When SnGe3O8 (space group Cmmm, No. 65) (uniaxially strained by -2.4% along [010]) is calculated with HSE06@PBE, the theoretical band gap is 3.1 eV.
We ran PET-OMAD-S (machine-learned potential) on TiWAl4 (space group Amm2, No. 38) (remark: without LO-TO splitting) and found that its highest zone-center phonon frequency is 365 cm-1.
We ran r2SCAN on SrHgBr3 (space group R3c, No. 161) and found that its formation energy is -1.6 eV/atom.
When orthorhombic magnesium silicon nitride (space group Pna21, No. 33) (uniaxially strained by +3% along [100]) is calculated with PBE, the mean electron effective mass is 0.35 m_e.
When cesium lead triiodide (space group I4/mcm, No. 140) (uniaxially strained by +3.6% along [100]) is calculated with HSE06@PBE, the theoretical smallest direct gap is 1.874 eV.
When MnCo3 (space group P-6m2) is calculated with MEAM (force field), the elastic constant C44 is 58.69 GPa, the Poisson's ratio (Hill average) is 0.329, the longitudinal speed of sound in a polycrystal is 5.718 km/s, the transverse speed of sound in a polycrystal is 2.888 km/s and the elastic Debye temperature is 430.1 K.
As measured, NbTe2 (C2/m) has a volume of 26.20 Å³/atom (diffraction). We ran r2SCAN+rVV10 on niobium ditelluride (space group P63/mmc, No. 194) and found that its volume is 27 Å³/atom.
We ran PBEsol on Hf3NbO8 (space group Amm2, No. 38) (remark: doubtful: a missing or small moment may come from starting with too little spin, or none) and found that its density of states within about 0.4 eV of the Fermi level is 0.347 states/eV per atom.
We ran PBE+U on Mg4V2O9 (space group P-3c1, No. 165) and found that its net magnetic moment is 0.0 μB/atom.
When HfTiSi4 (space group Amm2, No. 38) (biaxial ε∥ = -0.5%, (010) plane) is calculated with PBE, the longest distance from Si to its first shell of neighbours is 2.800 Å and the strain normal to the (010) plane is 0.360 %.
When a nanosheet of Ti2S3Se (in the unit cell of Hf2S3Se) is calculated with r2SCAN (remark: doubtful: the cells may differ in a second way, such as a distortion that only some of them made, so their differences needn't come from the stated change), the ionization energy is 6.4 eV.
We ran HSE06@PBE on NaGaSi2O6 clinopyroxene (uniaxially strained by +2.25% along [010]) and found that its theoretical band gap is 5.8 eV.
We ran PBE+U on SrVSi3O9 (space group P-6c2, No. 188) and found that its volume is 13 Å³/atom.
When unstrained ThSn3 (Pm-3m) is measured, the volume is 26.31 Å³/atom (diffraction). We ran PET-MAD-S 1.6 (machine-learned potential) on AuCu3-type ThSn3 (space group Pm-3m, No. 221) (biaxial ε∥ = -3%, (001) plane) and found that its volume is 26 Å³/atom.
When B2AlAsSb2 (space group P3m1, No. 156) is calculated with PET-OMat-S (machine-learned potential) (remark: without LO-TO splitting), the highest zone-center phonon frequency is 598 cm-1.
In the lab, CuInTe2 (I-42d) shows a formation enthalpy of -107.1 kJ/mol, or -0.2775 eV/atom. When copper indium telluride (space group P4/mmm, No. 123) is calculated with LDA, the formation energy is 0.0 eV/atom.
When Cs2RbAsBr6 (space group Fm-3m, No. 225) ((001)-plane biaxial strain: +1.5%, cell clamped out of plane) is calculated with PET-OMat-S (machine-learned potential), the energy relative to the unstrained cell is 1.872 meV/atom and the mean in-plane stress, positive in tension is 0.449 GPa.
We ran r2SCAN on RhCoAs (space group Pnma, No. 62) (uniaxially strained by +3.6% along [010]) and found that its net magnetic moment is 0.3 μB/atom.
When In2GaAl2P5 (space group Cm, No. 8) is calculated with GFN1-xTB (tight binding), the volume is 23 Å³/atom.
When AuLi2AsTe4 (space group P-42m) (-2.4% biaxial strain in the (110) plane, other dimensions held) is calculated with PBE+D4, the density of states within about 0.2 eV of the Fermi level is 0.450 states/eV per atom, the energy relative to the unstrained cell is 6.154 meV/atom and the mean in-plane stress, positive in tension is -1.238 GPa.
We ran r2SCAN+SOC on InBNSb (space group P3m1) (-1.2% biaxial strain in the (0001) plane) and found that its density of states within about 0.2 eV of the Fermi level is 0.111 states/eV per atom.
We ran SevenNet-0 (machine-learned potential) on CeOSe (space group F-43m, No. 216) (in the unit cell of CeOS) and found that its elastic constant C11 is 179.0 GPa, its elastic constant C12 is 101.5 GPa and its elastic constant C44 is -3162 GPa.
When Co3PtSi8 (space group Cmmm, No. 65) is calculated with BLYP, the density of states within about 0.4 eV of the Fermi level is 0.286 states/eV per atom.
Experiment gives SiC (F-43m) a hole mass of 0.45 m_e (3C). When β-silicon carbide is calculated with PBE+D3, the hole mass (harmonic mean over directions) is 0.492 m_e.
When VRuN2 (space group P-6) is calculated with LDA (remark: doubtful: it includes the strain energy of another functional's geometry), the formation energy is -0.8 eV/atom.
When Sr2BiTaO6 (space group R-3, No. 148) (biaxial ε∥ = +2%, (0001) plane) is calculated with optB88-vdW, the energy relative to the unstrained cell is 10.17 meV/atom and the mean in-plane stress, positive in tension is 5.268 GPa.
When Zr4Al3C6 (space group P63/mmc) is calculated with SevenNet-l3i5 (machine-learned potential), the volume is 12 Å³/atom.
We ran SevenNet-0+D3(BJ) (machine-learned potential) on CdMnTe2 (space group R3m, No. 160) (uniaxially strained by -0.75% along [11-20]) (remark: not the ground state) and found that its volume is 32 Å³/atom.
We ran PBE on corundum-type indium(III) oxide (biaxial ε∥ = +1.2%, (0001) plane) and found that its hole mass (harmonic mean over directions) is 2.899 m_e, its energy relative to the unstrained cell is 3.227 meV/atom and its mean in-plane stress, positive in tension is 3.403 GPa.
When C5Si7 (space group P3m1) (+1.8% shear strain between [1-100] and [0001]) is calculated with Tersoff (force field), the energy relative to the unstrained cell is -96.76 meV/atom and the shear stress is 2.072 GPa.
We ran PBE on spinel tricobalt tetrasulfide (uniaxially strained by -1.5% along [001]) and found that its density of states within about 0.4 eV of the Fermi level is 0.604 states/eV per atom.
When CaGa2ZrO6 (space group R32, No. 155) is calculated with MACE-MPA-0 (machine-learned potential), the formation energy is -2.5 eV/atom.